Zn2Cd4Se3STe2 (space group C2, no. 5) / SCAN+rVV10 / hole mass (harmonic mean over directions): 0.220 m_e
orthorhombic Sb2Se3 (space group Pnma) / GW (G₀W₀@HSE06) / calculated smallest direct gap: 1.494 eV [experiment: smallest direct gap = 1.17 eV (orthorhombic, 298 K)]
Al2GaPSb2 (space group P3m1, no. 156) / DFT (LDA) / volume: 25 Å³ per atom
CdZn3Be2Se2S2Te2 (space group P1, no. 1) / DFT (PBEsol) (remark: doubtful) / hole mass (harmonic mean over directions): 0.513 m_e
NbTaHfC2 (space group Imm2, no. 44), biaxially strained by -2% in the (001) plane / DFT (PBEsol) / density of states within about 0.2 eV of the Fermi level: 0.282 states/eV per atom / energy relative to the unstrained cell: 19.16 meV/atom / mean in-plane stress, positive in tension: -11.75 GPa
AuMnO2 (space group C2/m) / DFT (PBEsol) (remark: not the ground state) / density of states within about 0.2 eV of the Fermi level: 0.193 states/eV per atom / mean Fermi velocity: 2.292 10⁵ m/s / spin polarisation near the Fermi level: 9.73 % / largest spin moment on one atom: 3.336 μB
hexagonal diamond (C) / DFT (PBEsol) / shear modulus (Hill average): 533.0 GPa / Young's modulus (Hill average): 1147 GPa / elastic constant C11: 1217 GPa / elastic constant C12: 108.3 GPa / elastic constant C13: 18.07 GPa / elastic constant C33: 1339 GPa [experiment: C (Fd-3m): shear modulus = 535.1 GPa (single crystal, 0 K); C (diamond, Fd-3m): Young's modulus = 1000 GPa (type IIa)]
Y2GaInN4 (space group R3m, no. 160), ε_[11-20] = +2.4%, uniaxial / DFT (r2SCAN) (remark: doubtful) / static dielectric constant: 14
Cu3Au3Ti2ZrHf3 (space group Cmm2, no. 35), ε_[001] = +1.2%, uniaxial / DFT (r2SCAN) / lowest optical phonon at the zone centre (negative if imaginary): 54.94 cm⁻¹
Bi4SnS7 (space group P-3m1, no. 164), ε_[11-20] = -2.4%, uniaxial / r2SCAN+rVV10 (remark: without LO-TO splitting) / highest zone-center phonon frequency: 272 cm⁻¹
Y2ZrScP2 (space group Immm), +1.6% biaxial strain in the (001) plane / OFR2 / density of states within about 0.2 eV of the Fermi level: 1.137 states/eV per atom / energy relative to the unstrained cell: 5.321 meV/atom / mean in-plane stress, positive in tension: 2.604 GPa
LiScTe2 (space group R-3m) / DFT (LDA) / formation energy: -1.2 eV per atom
rock-salt PbSe, [110], [001] shear strain component = +6.75% / LC-ωPBE / calculated smallest direct gap: 4.183 eV [experiment: unstrained PbSe (rocksalt, Fm-3m): smallest direct gap = 0.29 eV (300 K, direct)]
InZr2N (space group P63/mmc, no. 194) / DFT (r2SCAN) / lattice constant a: 3.292 Å / lattice constant c: 14.90 Å / density: 7.395 g/cm³ / mean distance to the nearest neighbour: 2.486 Å / shortest distance from In to its first shell of neighbours: 3.120 Å / longest distance from In to its first shell of neighbours: 3.292 Å [experiment: a = 3.27, c = 14.83 Å (MAX phase), density = 7.53 g/cm³ (hexagonal, X-ray density)]
Rh2RuTa (space group P4/mmm, no. 123) / DFT (LDA) / density of states within about 0.2 eV of the Fermi level: 0.785 states/eV per atom / mean Fermi velocity: 4.759 10⁵ m/s
AlAu3Sc4 (space group R-3m, no. 166), at 3 GPa / DFT (PBEsol) (remark: without LO-TO splitting) / highest zone-center phonon frequency: 296 cm⁻¹
Zn2MgO3 (space group I4/mmm, no. 139), biaxially strained by -0.8% in the (001) plane / DFT (PBEsol) / energy relative to the unstrained cell: 1.157 meV/atom / mean in-plane stress, positive in tension: -2.217 GPa
SnNi (space group P63/mmc, no. 194), at the lattice parameters of AuSn / DFT (r2SCAN) (remark: without LO-TO splitting) / highest zone-center phonon frequency: 84 cm⁻¹
zinc-blende BeSe (space group F-43m, no. 216), biaxially strained by +3% in the (001) plane / PET-OMat-S (machine-learned potential) / volume: 18 Å³ per atom
CoSe (space group P63/mmc, no. 194) / DFT (LDA) / volume: 14 Å³ per atom [experiment: volume = 15.12 Å³/atom (diffraction)]
MnCa3C4 (space group C2/m, no. 12) / DFT (r2SCAN) / volume: 16 Å³ per atom
Mo3Ta2Ti (space group P4/mmm, no. 123) / PET-OMAD-S (machine-learned potential) / volume: 16 Å³ per atom
GaTi2B3 (space group Imm2, no. 44) / DFT (r2SCAN) / density: 5.267 g/cm³ / mean distance to the nearest neighbour: 2.001 Å / lattice constant a: 3.203 Å / lattice constant b: 6.747 Å / lattice constant c: 5.773 Å / mean distance from B to its 3 nearest neighbours: 1.850 Å
GaInSc2Sr2 (space group Imma, no. 74) / DFT (LDA) / density of states within about 0.4 eV of the Fermi level: 0.730 states/eV per atom